Computed values

In experiments on TiS2 (P-3m1), the volume is 19.14 Å³/atom (diffraction). Calculations on TiS2 (P-3m1) with DFT-LDA yield a volume of 17 Å³/atom.

Calculations on monoclinic intermetallic PdNi(001) surface (C2/m) (17.3 Å thick) with r2SCAN meta-GGA yield a work function of 4.7 eV.